Calculated properties

| Formula | Space group | System | Theory | Remark | Result | experiment |
|---|---|---|---|---|---|---|
| CaF2-type nickel disilicide | - | ε_[001] = -4.5%, uniaxial | LDA | - | density of states within about 0.2 eV of the Fermi level 0.287 states/eV per atom; mean Fermi velocity 6.608 10⁵ m/s | - |
| tetragonal VF2Cl | P4/mmm | (110) plane strained biaxially by +1% | PBE | - | density of states within about 0.2 eV of the Fermi level 0.863 states/eV per atom; mean Fermi velocity 1.631 10⁵ m/s; spin polarisation near the Fermi level 100 %; largest spin moment on one atom 1.809 μB; energy relative to the unstrained cell 1.937 meV/atom; mean in-plane stress, positive in tension 1.268 GPa | - |
| D022 CrNi3 | - | pressure: 6 GPa | PW91 | - | density of states within about 0.2 eV of the Fermi level 0.904 states/eV per atom; mean Fermi velocity 2.593 10⁵ m/s; spin polarisation near the Fermi level 33.36 %; largest spin moment on one atom 1.158 μB | - |
| cubic KLaZrNbO6 | F-43m | - | PBEsol | - | density of states within about 0.2 eV of the Fermi level 0.240 states/eV per atom | - |
| hexagonal Co6PtNi | P-6m2 | - | LAK | - | density of states within about 0.2 eV of the Fermi level 0.551 states/eV per atom; spin polarisation near the Fermi level -55.48 %; largest spin moment on one atom 1.979 μB | - |
| hexagonal molybdenum mononitride | P63mc | P = 10 GPa, initial structure: wurtzite | PBEsol+SOC | - | density of states within about 0.2 eV of the Fermi level 0.628 states/eV per atom | - |
| tetragonal Co2PtNiAl4 | P4/mmm | - | PBEsol | - | density of states within about 0.2 eV of the Fermi level 0.436 states/eV per atom | - |
| Nb2CAs MAX phase | - | - | PBEsol | - | density of states within about 0.2 eV of the Fermi level 0.363 states/eV per atom | - |
| C15 ZrV2 | Fd-3m | (110) plane strained biaxially by -0.5% | AM05 | - | density of states within about 0.2 eV of the Fermi level 1.880 states/eV per atom | - |
| hexagonal LaCrGe3 | P63/mmc | ε_[11-20] = +3%, uniaxial | r²SCAN | - | density of states within about 0.2 eV of the Fermi level 0.424 states/eV per atom; spin polarisation near the Fermi level 37.47 %; largest spin moment on one atom 2.410 μB | unstrained LaCrGe3 (hexagonal BaNiO3-type, P63/mmc): ordered moment 1.25 μB (for Cr) |
| tetragonal CoAgZn2 | P4/mmm | (001) plane strained biaxially by +0.5% | PBE | doubtful | density of states within about 0.2 eV of the Fermi level 0.499 states/eV per atom | - |
| orthorhombic ZrWN2 | Pmm2 | using the VWN2 cell parameters | PBE | - | density of states within about 0.2 eV of the Fermi level 0.081 states/eV per atom | - |
| orthorhombic WNbIrPt | Pmm2 | - | PW91 | - | density of states within about 0.2 eV of the Fermi level 0.698 states/eV per atom; mean Fermi velocity 4.392 10⁵ m/s | - |
| monoclinic Ni3Cu5 | P2/m | (010) plane strained biaxially by +1.5% | r²SCAN | doubtful | density of states within about 0.2 eV of the Fermi level 0.794 states/eV per atom | - |
| orthorhombic Pt2GeSi | Pmn21 | uniaxial strain ∥ [010]: +1.5%, transverse dimensions constant | PBE | - | density of states within about 0.2 eV of the Fermi level 0.236 states/eV per atom | - |
| hexagonal Pd6GeSi2 | P-6 | ε_[0001] = -0.75%, uniaxial | PBE | - | density of states within about 0.2 eV of the Fermi level 0.221 states/eV per atom; energy relative to the unstrained cell 0.185 meV/atom; uniaxial stress, positive in tension -0.498 GPa | - |
| RhGe | Pnma | +2.4% uniaxial strain along [100] | PBE | - | density of states within about 0.2 eV of the Fermi level 0.461 states/eV per atom | - |
| Re2Cr | P-3m1 | - | PBEsol | - | density of states within about 0.2 eV of the Fermi level 1.031 states/eV per atom; mean Fermi velocity 4.392 10⁵ m/s | - |
| orthorhombic SiGe | Iba2 | (001) plane strained biaxially by +3.6% | GFN1-xTB (tight binding) | - | density of states within about 0.2 eV of the Fermi level 0.068 states/eV per atom; energy relative to the unstrained cell 22.26 meV/atom; mean in-plane stress, positive in tension 4.106 GPa | - |
| rhombohedral RuCoSi4 | R-3m | - | SCAN | - | density of states within about 0.2 eV of the Fermi level 0.319 states/eV per atom | - |
| monoclinic HfMoS4 | Pm | using the WMoS4 cell parameters | PBE+D3(BJ) | - | density of states within about 0.2 eV of the Fermi level 0.494 states/eV per atom | - |
| cubic scandium arsenide | Fm-3m | pressure: 16 GPa | PBEsol | - | density of states within about 0.2 eV of the Fermi level 0.136 states/eV per atom | - |
| CaCu5-type YNi5 | - | - | r²SCAN | - | density of states within about 0.2 eV of the Fermi level 0.725 states/eV per atom; spin polarisation near the Fermi level -51.33 %; largest spin moment on one atom 0.432 μB | - |
| monoclinic HfMo3N4 | P2/m | - | RPBE | - | density of states within about 0.2 eV of the Fermi level 0.455 states/eV per atom | - |
| cubic Sn7Ge | P-43m | (110) plane strained biaxially by +0.75% | r²SCAN | - | density of states within about 0.2 eV of the Fermi level 0.060 states/eV per atom | - |
| fcc ruthenium | - | - | PBE | - | density of states within about 0.2 eV of the Fermi level 1.113 states/eV per atom; mean Fermi velocity 6.628 10⁵ m/s; shear modulus (Hill average) 189.0 GPa; Young's modulus (Hill average) 470.8 GPa; elastic constant C11 475.0 GPa; elastic constant C12 225.1 GPa | Ru (P63/mmc): Young's modulus 413.7 GPa (annealed); Ru (hcp, P63/mmc): shear modulus 173 GPa |
| PdAuSn8 | C222 | +0.8% uniaxial strain along [010] | PBEsol | - | density of states within about 0.2 eV of the Fermi level 0.394 states/eV per atom; energy relative to the unstrained cell 0.342 meV/atom; uniaxial stress, positive in tension 0.470 GPa | - |
| tetragonal AgCoAl | I4mm | (001) plane strained biaxially by +1.5% | revPBE | - | density of states within about 0.2 eV of the Fermi level 0.480 states/eV per atom | - |
| orthorhombic Au2Cu2In3Sn | Pmm2 | (010) plane strained biaxially by -1% | r²SCAN | doubtful | density of states within about 0.2 eV of the Fermi level 0.314 states/eV per atom; energy relative to the unstrained cell 0.707 meV/atom | - |
| rhombohedral TaNb3CO3 | R3m | using the TaNb3CN3 cell parameters | PBEsol | - | density of states within about 0.2 eV of the Fermi level 0.553 states/eV per atom | - |
| monoclinic Rb2Cu2Cl3Br3 | Cm | ε_[100] = +2%, uniaxial | LDA | - | density of states within about 0.2 eV of the Fermi level 0.675 states/eV per atom | - |
| monoclinic TaPtTe4 | P2/m | - | r²SCAN | - | density of states within about 0.2 eV of the Fermi level 0.580 states/eV per atom | - |